First-principles data

K₂ZrTiO₆ (space group No. 10), periodic 2/2 multilayer; HSE06 hybrid DFT; calculated Eg: 3.15 eV
Cr₂P (space group No. 225); HSE06 hybrid DFT; calculated Eg: 0.00 eV
ZrGeO₄ (space group No. 65); HSE06 hybrid DFT; calculated Eg: 3.13 eV
YLuGe₂ (space group No. 51), periodic 1/1 multilayer; HSE06 hybrid DFT; calculated Eg: 0.00 eV
zircon LuVO₄; r2SCAN meta-GGA; calculated Eg: 3.29 eV; vs measured: band gap = 3.87 eV (luminescence excitation spectra)
BaSrMgZnSi₂ (space group No. 25), periodic 1/1 multilayer; AM05; calculated Eg: 0.00 eV
CsRbAgCuTe₂ (space group No. 156), periodic 1/1 multilayer; TASK; calculated Eg: 1.38 eV
2H-TaS₂; HISS; calculated Eg: 0.00 eV
Cs2PdSb2 (space group Cmcm); DFT-LDA; calculated Eg: 0.78 eV
TaTeS₃ (space group No. 40); HSE06 hybrid DFT; calculated Eg: 0.00 eV
Ta4Nb2Mo3W3 (space group R-3m), 1 + 1 superlattice; HISS; calculated Eg: 0.00 eV
TaNbPd₆ (space group No. 25), periodic 1/1 multilayer; DFT (PBEsol); calculated Eg: 0.00 eV
Cu₂AlGaO₄ (space group No. 13), periodic 2/2 multilayer; DFT (PBEsol); calculated Eg: 1.45 eV; vs measured: CuAl0.5Ga0.5O2 (alloy, R-3m): band gap = 2.84 eV (optical absorption)
Pd2Te (space group P63/mmc); HSE06 hybrid DFT; calculated Eg: 0.00 eV
Lu₃PbC (space group No. 221); AM05; calculated Eg: 0.00 eV
Ni2MnFe (space group Pmmm), 3 + 3 superlattice; DFT (PBEsol) (remark: doubtful); calculated Eg: 0.00 eV
SrCaVO₃ (space group No. 10), periodic 1/1 multilayer; r²SCAN+D3(BJ) (remark: not the ground state); calculated Eg: 0.53 eV
Mg₂La₃Sn (space group No. 65); DFT (PBEsol); calculated Eg: 0.00 eV
Mn₄FeCoNi₂ (space group No. 47), periodic 1/1 multilayer; PBEsol+DMFT; calculated Eg: 0.00 eV
MgYCuAs₂ (space group No. 156); HSE06 hybrid DFT; calculated Eg: 0.85 eV
MoWPt2Pd2 (space group Pmm2), 2 + 2 superlattice; DFT (PBEsol); calculated Eg: 0.00 eV
ReAuGa₂ (space group No. 51); HSE06 hybrid DFT; calculated Eg: 0.00 eV
Au₃InBiSb (space group No. 65), periodic 1/1 multilayer; r2SCAN meta-GGA; calculated Eg: 0.00 eV
MgYCuAsP (space group No. 156), periodic 2/2 multilayer; HSE12s; calculated Eg: 0.64 eV
Sc₄RuCu₂Ga (space group No. 166); r²SCAN-L; calculated Eg: 0.00 eV
HfSSe, sheet; PBE0@PBE; calculated Eg: 2.37 eV
PdPt2NiGe2 (space group P3m1); MS2; calculated Eg: 0.00 eV
BaCaZn₂Bi₂H₂ (space group No. 6), periodic 1/1 multilayer; DFT-LDA; calculated Eg: 0.34 eV
YSc₂Pd₃ (space group No. 123); rMS-RPBEl; calculated Eg: 0.00 eV
MoPt2-type VPt₂; HSEsol+SOC; calculated Eg: 0.00 eV
RhBiS (space group No. 198); rev-vdW-DF2; calculated Eg: 0.44 eV
cubic LaAlO₃ (space group No. 221); HSE06 hybrid DFT; calculated Eg: 4.84 eV; vs measured: LaAlO3 (amorphous): band gap = 5.6 eV